Computed values

PET-OMAD-S (machine-learned potential) predicts that monoclinic InK2RbCl4 in #10 has a lowest q = 0 optical phonon frequency ν<sub>opt</sub> (minus sign if imaginary) of 33.61 cm^-1.
PBEsol gives Ca<sub>2</sub>SnS<sub>3</sub> in P-3m1 a C<sub>13</sub> of 44.40 GPa, a C<sub>33</sub> of 102.2 GPa, a C<sub>44</sub> of 49.27 GPa, a Poisson's ratio from the Hill-averaged bulk and shear moduli of 0.250, a longitudinal wave velocity of the polycrystalline aggregate of 5.585 km/s and a transverse elastic wave velocity in the polycrystal of 3.224 km/s.
LDA predicts that Zr3Nb3Ir2 in R32 has a density of states within about 0.2 eV of the Fermi energy of 0.819 states/eV per atom.
DD-r2SCANH gives ordered Ga<sub>0.6</sub>Al<sub>0.4</sub>N in R3m a calculated smallest valence-to-conduction band gap at the same k-point of 4.422 eV. When Ga0.6Al0.4N (alloy, wurtzite, P63mc) is measured, the band gap is 4.22 eV (film, 295 K, optical transmission).